Simulation summary

## WTi2IrO8 in Cmm2, no. 35, point defect F_O (site 2 of 4), 12.5% F doping
optPBE-vdW results
density of states within about 0.4 eV of the Fermi energy: 0.435 states/eV per atom

## PtZn3 in I4/mmm
HSE06 hybrid DFT results
calculated VBM–CBM gap: 0.00 eV

## Sc4Ni8Pt8ZnAu3 in Fmm2
PET-OMat-S (machine-learned potential) results
cell volume per atom: 15.2 Å^3/atom

## H2FePO5 in C2/c, no. 15, point defect N_O (next to 2 H), 10% N doping
DFT-LDA results
remark: not the ground state
net μ_spin per cell: 9 μB
max. atomic spin moment ms: 3.924 μB

## Ag3SnSe3 in R-3, no. 148, neutral point defect Sn_Ag, 28 atoms per supercell
vdW-DF results
density of states within about 0.4 eV of the Fermi energy: 0.213 states/eV per atom

## MoSSe in Pmma, no. 51
DD-PBE0 results
calculated largest energy gap near the Fermi level: 1.152 eV
calculated HOMO-LUMO gap: 1.152 eV
experiment: MoSSe (P3m1): band gap = 1.96 eV (film, 1 layer, 13 K, scanning tunnelling spectroscopy)

## Mn2CoB2 in Cmmm
DFT (PBEsol) results
bulk modulus: 234 GPa

## MgPt2Pd8 in P-1, neutral Pd-on-Pt antisite, 33-atom cell, from the pure elements
MACE-MPA-0 (machine-learned potential) results
E_f: 0.03 eV

## MgTi2Nb in P4/mmm, V substituting for Ti, 1 in 16
r2SCAN meta-GGA results
substitutional energy: 0.27 eV

## Ge2STe in R3m, no. 160, neutral point defect V_S, 28-atom supercell, referenced to the pure elements
PET-OMAD-S (machine-learned potential) results
E_f: 2.00 eV

## Pt4Ag in C2/m
r2SCAN meta-GGA results
cell volume per atom: 15.6 Å^3/atom

## TiRe3Pd10Cu2 in Pmmm, no. 47
BEEF-vdW results
net magnetization: 0.49 μ_B/atom

## InSn2Te4(110) slab in I-42d, no. 122, d_slab = 7.4 Å
DFT (PBEsol) results
average nearest-neighbour interatomic distance: 2.896 Å
separation of the film's two opposite outermost atomic planes: 5.599 Å
shortest nearest-neighbor distance: 2.863 Å

## CuNiSbS3 in P212121, no. 19
r²SCAN+SOC results
calculated min. direct gap: 0.476 eV

## RaTe(001) slab in Fm-3m, no. 225, d_slab = 10.7 Å
DFT (PBEsol) results
conduction band minimum below the vacuum level: 2.52 eV

## Y2Ga2Se in R-3m
DFT (PBEsol) results
bulk modulus: 80 GPa